Calculated properties

PdZn₁₇HgTe₁₈ (space group Pmn2₁) by r²SCAN → bulk modulus 50 GPa
CdIn2SnN4 (space group Pmc21) by HSE → calculated band gap 0.65 eV
MgAlSbSe (space group Pca21) by HSE → calculated band gap 2.49 eV
InLa₃Te₅ (space group Cmcm) by HSE → calculated band gap 0.52 eV
PbTlPt(310) slab (space group P4/mbm) by r2SCAN+rVV10 → work function 4.00 eV
Pb2ZnSF4 (space group Pm) by r²SCAN → net magnetic moment 0.00 μB/atom
copper aluminum ditelluride (space group P4̄m2) by HSE → calculated least direct gap 1.68 eV, calculated band gap with spin-orbit coupling 1.45 eV; vs experiment: CuAlTe2 (I-42d): band gap 2.06 eV, band gap 2.06 eV (approximate)
IrRh₃Bi₄Ba₈O₂₀ (space group P1) by r2SCAN with spin-orbit coupling → overall share of the conduction edge's spins on one axis in r2SCAN 81 %, valley splitting of the valence edge in r2SCAN 56 meV
HfGe₂O₆ (space group Pbcn) by r²SCAN → volume 9.9 Å³/atom
Be₁₀Cd₉PbTe₂₀(310) slab (space group I4̄) by r2SCAN+rVV10 → surface energy 0.42 J/m2
CdMg₄Te₅(210) slab (space group I4̄), against: water by band alignment (HSE06, as a correction to r2SCAN+rVV10) → margin for making hydrogen at pH 7 by HSE06 0.71 eV, margin for making oxygen at pH 7 by HSE06 1.02 eV, limiting margin for splitting neutral water by HSE06 at the most stable face 0.71 eV
In4SnSe2S6 (space group Cm) by r2SCAN+rVV10 → volume 23.9 Å³/atom